Computed values

DFT (PBEsol) gives ScRh₃C (Pm3̄m) (remark: without LO-TO splitting) a highest optical phonon frequency at Γ of 450 1/cm. DFT (PBE) gives hafnium disilicide (HfSi₂) (I4/mmm) (remark: without LO-TO splitting) a highest optical phonon frequency at Γ of 277 1/cm. DFT (PBEsol) gives CaPd₂P₂ (I4/mmm) (remark: without LO-TO splitting) a highest optical phonon frequency at Γ of 449 1/cm. DFT-LDA predicts that tin dioxide (SnO₂) (P3₂21) (remark: without LO-TO splitting) has a highest optical phonon frequency at Γ of 740 1/cm. When SnO2 (rutile, P42/mnm) is measured, the highest zone-centre phonon is 776 cm⁻¹ (single crystal, B2g, Raman). DFT-LDA gives aluminum thiophosphate (AlPS₄) (I222) (+1.6% biaxial strain in the (001) plane) (remark: without LO-TO splitting) a highest optical phonon frequency at Γ of 579 1/cm. PET-OMAD-S (machine-learned potential) gives BaHfPt₂ (Amm2) (remark: without LO-TO splitting) a highest optical phonon frequency at Γ of 150 1/cm. PET-OMat-S (machine-learned potential) predicts that CoAgAl2 (P4/mmm) (-3.6% biaxial strain in the (001) plane, other dimensions held) (remark: without LO-TO splitting) has a highest optical phonon frequency at Γ of 316 1/cm. PET-OMAD-S+D3(BJ) (machine-learned potential) predicts that Bi₆Te₅Se (P3m1) (remark: without LO-TO splitting) has a highest optical phonon frequency at Γ of 153 1/cm. GFN1-xTB (tight binding) predicts that Ga₂PAs (P3m1) (on the lattice of In2PAs) (remark: without LO-TO splitting) has a highest optical phonon frequency at Γ of 257 1/cm. DFT-LDA predicts that Cd₂Sn₂SSe₃ (R3m) (remark: without LO-TO splitting) has a highest optical phonon frequency at Γ of 207 1/cm. DFT (PBE) gives zinc blende ZnSe (+3% biaxial strain in the (111) plane) (remark: without LO-TO splitting) a highest optical phonon frequency at Γ of 191 1/cm. Experiment gives unstrained ZnSe (zinc blende, F-43m) a highest zone-centre phonon of 205 cm⁻¹ (powder, 300 K, Raman scattering). MACE-MPA-0 (machine-learned potential) gives BVC₂ (R3m) (remark: without LO-TO splitting) a highest optical phonon frequency at Γ of 624 1/cm. PET-OMat-S+D3(BJ) (machine-learned potential) predicts that HfSnS₂Se₂ (P2/m) (+3% biaxial strain in the (100) plane) (remark: without LO-TO splitting) has a highest optical phonon frequency at Γ of 284 1/cm. DFT (PBEsol) predicts that an atomically thin sheet of HfSSe (remark: without LO-TO splitting) has a highest optical phonon frequency at Γ of 310 1/cm. DFT (PBEsol) gives CaPbZrTiO₆ (Pmm2) (remark: without LO-TO splitting) a highest optical phonon frequency at Γ of 790 1/cm. MACE-MPA-0 (machine-learned potential) predicts that NaHP₂O₆ (R32) (remark: without LO-TO splitting) has a highest optical phonon frequency at Γ of 1201 1/cm. DFT-LDA predicts that Pb₂CGe (P3m1) (remark: without LO-TO splitting) has a highest optical phonon frequency at Γ of 461 1/cm. MEAM (force field) predicts that L10 iron palladium (at 5 GPa) (remark: without LO-TO splitting) has a highest optical phonon frequency at Γ of 179 1/cm. SevenNet-0+D3(BJ) (machine-learned potential) gives WMoSe₄ (P6̄m2) (remark: without LO-TO splitting) a highest optical phonon frequency at Γ of 343 1/cm. DFT (PBE) predicts that L12 LuAl₃ (+2% biaxial strain in the (001) plane) (remark: without LO-TO splitting) has a highest optical phonon frequency at Γ of 271 1/cm. PET-OMat-S (machine-learned potential) gives CdZnF₄ (I4₁/a) (remark: without LO-TO splitting) a highest optical phonon frequency at Γ of 454 1/cm. MACE-MPA-0 (machine-learned potential) gives PbGeO₄ (I4₁md) (remark: without LO-TO splitting) a highest optical phonon frequency at Γ of 681 1/cm. DFT (PBEsol) gives diplatinum silicide (Pt₂Si) (I4/mmm) (+1.2% biaxial strain in the (110) plane) (remark: without LO-TO splitting) a highest optical phonon frequency at Γ of 331 1/cm. r2SCAN meta-GGA predicts that rutile iridium oxide (remark: without LO-TO splitting) has a highest optical phonon frequency at Γ of 753 1/cm. When it is measured, the highest zone-centre phonon is 752 cm⁻¹ (rutile, A1g, highest of Raman-active modes only, Raman scattering). PET-MAD-S 1.6 (machine-learned potential) gives calcium hydride (CaH₂) (P4₂/mnm) (at 16 GPa) (remark: without LO-TO splitting) a highest optical phonon frequency at Γ of 1608 1/cm. PET-OMat-S (machine-learned potential) gives Ge₂CoZnS₄ (P4/mmm) (remark: without LO-TO splitting) a highest optical phonon frequency at Γ of 456 1/cm. DFT (PBEsol) predicts that TiSiN₂O (Cc) (remark: without LO-TO splitting) has a highest optical phonon frequency at Γ of 947 1/cm. MACE-MPA-0 (machine-learned potential) gives NbWMo₃ (Fmm2) (remark: without LO-TO splitting) a highest optical phonon frequency at Γ of 238 1/cm. EAM (force field) predicts that Co₃Pd (R3̄m) (remark: without LO-TO splitting) has a highest optical phonon frequency at Γ of 295 1/cm. DFT (PBE) gives a sheet of NbMoTe4 (remark: without LO-TO splitting) a highest optical phonon frequency at Γ of 275 1/cm. DFT (PBEsol) gives SrCd₃F₈ (Pm3̄m) (at 8 GPa) (remark: without LO-TO splitting) a highest optical phonon frequency at Γ of 425 1/cm. DFT (PBE) predicts that InGaAlN₃ (P3m1) (remark: without LO-TO splitting) has a highest optical phonon frequency at Γ of 723 1/cm.